Calculated properties

| compound | space group | system | expt. | theory | remark | result |
|---|---|---|---|---|---|---|
| Cd₂SnSe₃ | I4/mmm, no. 139 | ε_biax = -2.4% in the (100) plane | - | DFT (PBE) | - | lattice constant c 17.02 Å; density 6.582 g/cm³; mean distance to the nearest neighbour 2.802 Å; shortest distance from Se to its first shell of neighbours 2.766 Å; longest distance from Se to its first shell of neighbours 2.935 Å; strain normal to the (100) plane 2.406 % |
| NaAuBr2 | R-3m | at 0.5 GPa | - | r2SCAN meta-GGA | doubtful | lattice constant c 19.24 Å |
| CrCuTe₂ | P-4m2, no. 115 | uniaxially strained by +1% along [100] | - | DFT (PBEsol) | - | lattice constant c 5.794 Å; density 5.901 g/cm³; mean distance to the nearest neighbour 2.557 Å; shortest distance from Cr to its first shell of neighbours 2.593 Å; longest distance from Cr to its first shell of neighbours 2.594 Å; mean transverse strain -0.412 % |
| SnZnMn₆C₂ | P4/mmm, no. 123 | uniaxially strained by +1.2% along [100] | - | DFT (PBEsol) | - | lattice constant c 7.620 Å; density 7.969 g/cm³; mean distance to the nearest neighbour 2.065 Å; shortest distance from C to its first shell of neighbours 1.893 Å; longest distance from C to its first shell of neighbours 1.932 Å; mean transverse strain -0.246 % |
| ZrHfO₄ | P-4m2, no. 115 | ε_biax = -1.2% in the (100) plane | - | DFT (PBE) | - | lattice constant c 5.199 Å; density 8.222 g/cm³; mean distance to the nearest neighbour 2.068 Å; shortest distance from Hf to its first shell of neighbours 2.058 Å; longest distance from Hf to its first shell of neighbours 2.077 Å; strain normal to the (100) plane 0.963 % |
| TiZr₂HfO₈ | I-42m, no. 121 | uniaxially strained by +1.5% along [100] | - | r2SCAN meta-GGA | - | lattice constant c 10.38 Å; density 6.720 g/cm³; mean distance to the nearest neighbour 1.985 Å; shortest distance from Zr to its first shell of neighbours 2.056 Å; longest distance from Zr to its first shell of neighbours 2.066 Å; mean transverse strain -0.380 % |
| InBPAs | P3m1, no. 156 | ε_biax = +1.6% in the (10-10) plane | - | DFT (PBEsol) | - | lattice constant c 6.495 Å; density 4.935 g/cm³; mean distance to the nearest neighbour 2.155 Å; shortest distance from In to its first shell of neighbours 2.465 Å; longest distance from In to its first shell of neighbours 2.649 Å; strain normal to the (10-10) plane -1.060 % |
| tetragonal HgCu₂I₄ | - | ε_biax = -2.4% in the (100) plane | unstrained HgCu2I4 (I-42m): a = 6.07, c = 12.15 Å (powder), density = 6.009 g/cm³ | r2SCAN meta-GGA | - | lattice constant c 12.32 Å; density 6.062 g/cm³; mean distance to the nearest neighbour 2.641 Å; shortest distance from I to its first shell of neighbours 2.607 Å; longest distance from I to its first shell of neighbours 2.842 Å; strain normal to the (100) plane 2.756 % |
| ZnCdO₂ | P3m1, no. 156 | at 20 GPa | - | DFT (PBEsol) | doubtful | lattice constant c 16.81 Å |
| AlB2 | P6/mmm | +1.5% biaxial strain in the (10-10) plane | unstrained AlB2 (AlB2 type, P6/mmm): a = 3.006, c = 3.247 Å; unstrained AlB2 (P6/mmm): density = 3.19 g/cm³ (298 K) | DFT (PBEsol) | - | lattice constant c 3.305 Å; density 3.095 g/cm³; mean distance to the nearest neighbour 1.950 Å; shortest distance from B to its first shell of neighbours 1.731 Å; longest distance from B to its first shell of neighbours 1.749 Å; strain normal to the (10-10) plane -0.351 % |
| NiAs-type TiS | - | uniaxially strained by +1.5% along [11-20] | unstrained TiS (NiAs type, P63/mmc): a = 3.299, c = 6.38 Å (298 K); unstrained TiS (P63/mmc): density = 4.57 g/cm³ (x-ray) | DFT (PBEsol) | - | lattice constant c 6.394 Å; density 4.612 g/cm³; mean distance to the nearest neighbour 2.448 Å; shortest distance from Ti to its first shell of neighbours 2.448 Å; longest distance from Ti to its first shell of neighbours 2.457 Å; mean transverse strain -0.412 % |
| PbCdS2 | Pmn21 | - | - | DFT (PBE) | doubtful | lattice constant c 4.728 Å |
| WTaSe₄ | P-6m2, no. 187 | uniaxially strained by -1% along [11-20] | unstrained W0.50Ta0.50Se2 (alloy, CdCl2 type, R-3m): density = 8.999 g/cm³ (powder, X-ray density) | PBE+D3(BJ) | - | lattice constant c 12.71 Å; density 9.205 g/cm³; mean distance to the nearest neighbour 2.560 Å; shortest distance from Se to its first shell of neighbours 2.544 Å; longest distance from Se to its first shell of neighbours 2.584 Å; mean transverse strain 0.184 % |
| beta-quartz SiO₂ | - | ε_biax = -1.5% in the (10-10) plane | unstrained SiO2 (β-quartz, P6222): a = 5.01, c = 5.446 Å, density = 2.533 g/cm³ | DFT (PBE) | - | lattice constant c 5.504 Å; density 2.408 g/cm³; mean distance to the nearest neighbour 1.617 Å; shortest distance from O to its first shell of neighbours 1.614 Å; longest distance from O to its first shell of neighbours 1.619 Å; strain normal to the (10-10) plane 1.511 % |
| InLi₂Sb | P4/mmm, no. 123 | ε_biax = +2.4% in the (001) plane | - | DFT (PBEsol) | doubtful: the k-mesh, or the interpolation on it, may be too coarse | lattice constant c 6.883 Å; density 5.094 g/cm³; mean distance to the nearest neighbour 2.975 Å; shortest distance from Sb to its first shell of neighbours 2.968 Å; longest distance from Sb to its first shell of neighbours 2.968 Å; strain normal to the (001) plane -1.638 % |
| Bi₂O₃ | R-3c, no. 167 | - | - | DFT (PBEsol) | doubtful | lattice constant c 13.91 Å |
| Ga₂FeMoGe₂ | P-4m2, no. 115 | uniaxially strained by -0.8% along [100] | - | DFT-LDA | - | lattice constant c 5.775 Å; density 7.976 g/cm³; mean distance to the nearest neighbour 2.489 Å; shortest distance from Fe to its first shell of neighbours 2.538 Å; longest distance from Fe to its first shell of neighbours 2.805 Å; mean transverse strain 0.308 % |
| SnCu₃ | P6₃/mmc, no. 194 | uniaxially strained by +1.5% along [1-100] | - | r2SCAN meta-GGA | doubtful: the k-mesh, or the interpolation on it, may be too coarse | lattice constant c 4.231 Å |
| AlGaAg₂O₄ | P-6m2, no. 187 | ε_biax = -1.6% in the (10-10) plane | - | DFT (PBE) | - | lattice constant c 24.49 Å; density 6.695 g/cm³; mean distance to the nearest neighbour 1.992 Å; shortest distance from Ag to its first shell of neighbours 2.084 Å; longest distance from Ag to its first shell of neighbours 2.089 Å; strain normal to the (10-10) plane 1.009 % |
| Hf₂GeSiO₈ | I-4, no. 82 | - | - | DFT (PBE) | doubtful | lattice constant c 10.56 Å |
| rutile TiO2 | P42/mnm | +1% uniaxial strain along [100] | unstrained TiO2 (rutile, P42/mnm): a = 4.585, c = 2.953 Å, density = 4.23 g/cm³ (natural mineral) | DFT (PBEsol) | - | lattice constant c 2.939 Å; density 4.261 g/cm³; mean distance to the nearest neighbour 1.944 Å; shortest distance from Ti to its first shell of neighbours 1.944 Å; longest distance from Ti to its first shell of neighbours 1.982 Å; mean transverse strain -0.385 % |
| ZrHfPb₂O₆ | P4mm, no. 99 | ε_biax = -1% in the (100) plane | - | DFT (PBEsol) | - | lattice constant c 16.71 Å; density 9.211 g/cm³; mean distance to the nearest neighbour 2.128 Å; shortest distance from Pb to its first shell of neighbours 2.543 Å; longest distance from Pb to its first shell of neighbours 2.558 Å; strain normal to the (100) plane 0.645 % |
| Cu₇AgO₄ | P2/m, no. 10 | - | - | r2SCAN meta-GGA | doubtful | lattice constant c 6.445 Å; β of the conventional cell 97.74 ° |
| Ni4GeSi3 | R3 | -3% biaxial strain in the (10-10) plane | - | DFT (PBE) | - | lattice constant c 7.776 Å; density 6.933 g/cm³; mean distance to the nearest neighbour 2.366 Å; shortest distance from Ge to its first shell of neighbours 2.390 Å; longest distance from Ge to its first shell of neighbours 2.529 Å; strain normal to the (10-10) plane 4.069 % |
| V2SSe2 | P-3m1 | at 2 GPa | - | PBE+D3(BJ) | doubtful | lattice constant c 9.775 Å; change in volume -10.24 % |
| Sn2GeTe3 | P-3m1 | +1.6% biaxial strain in the (10-10) plane | - | DFT (PBEsol) | - | lattice constant c 10.84 Å; density 6.480 g/cm³; mean distance to the nearest neighbour 3.059 Å; shortest distance from Te to its first shell of neighbours 2.983 Å; longest distance from Te to its first shell of neighbours 3.151 Å; strain normal to the (10-10) plane -1.259 % |
| IrRu₆ | P-3m1, no. 164 | ε_biax = -0.8% in the (10-10) plane | - | r2SCAN meta-GGA | - | lattice constant c 29.80 Å; density 14.02 g/cm³; mean distance to the nearest neighbour 2.627 Å; shortest distance from Ru to its first shell of neighbours 2.597 Å; longest distance from Ru to its first shell of neighbours 2.717 Å; strain normal to the (10-10) plane 0.559 % |
| Co3Ni2Si10 | R-3m | -3% uniaxial strain along [1-100] | - | r2SCAN meta-GGA | - | lattice constant c 46.69 Å; density 5.097 g/cm³; mean distance to the nearest neighbour 2.267 Å; shortest distance from Co to its first shell of neighbours 2.242 Å; longest distance from Co to its first shell of neighbours 2.330 Å; mean transverse strain 0.950 % |
| Ga₃NO₃ | P6₃/m, no. 176 | ε_biax = +2.4% in the (10-10) plane | - | DFT (PBEsol) | - | lattice constant c 3.184 Å; density 4.816 g/cm³; mean distance to the nearest neighbour 1.863 Å; shortest distance from Ga to its first shell of neighbours 1.834 Å; longest distance from Ga to its first shell of neighbours 1.915 Å; strain normal to the (10-10) plane -2.487 % |
| AlInScYO₆ | R3, no. 146 | uniaxially strained by +1.5% along [1-100] | - | DFT (PBE) | - | lattice constant c 14.23 Å; density 5.085 g/cm³; mean distance to the nearest neighbour 2.024 Å; shortest distance from O to its first shell of neighbours 1.948 Å; longest distance from O to its first shell of neighbours 2.414 Å; mean transverse strain -0.521 % |
| Ga₃Co | P4₂/mnm, no. 136 | uniaxially strained by +1% along [100] | unstrained Ga3Co (Ga3Co type, tP16, P42/mnm): a = 6.26, c = 6.48 Å | DFT (PBE) | - | lattice constant c 6.462 Å; density 6.943 g/cm³; mean distance to the nearest neighbour 2.383 Å; shortest distance from Ga to its first shell of neighbours 2.377 Å; longest distance from Ga to its first shell of neighbours 2.916 Å; mean transverse strain -0.268 % |
| ScNaF₄ | P-6, no. 174 | ε_biax = +2% in the (11-20) plane | - | r2SCAN meta-GGA | - | lattice constant c 6.617 Å; density 3.712 g/cm³; mean distance to the nearest neighbour 2.184 Å; shortest distance from F to its first shell of neighbours 2.133 Å; longest distance from F to its first shell of neighbours 2.743 Å; strain normal to the (11-20) plane -1.884 % |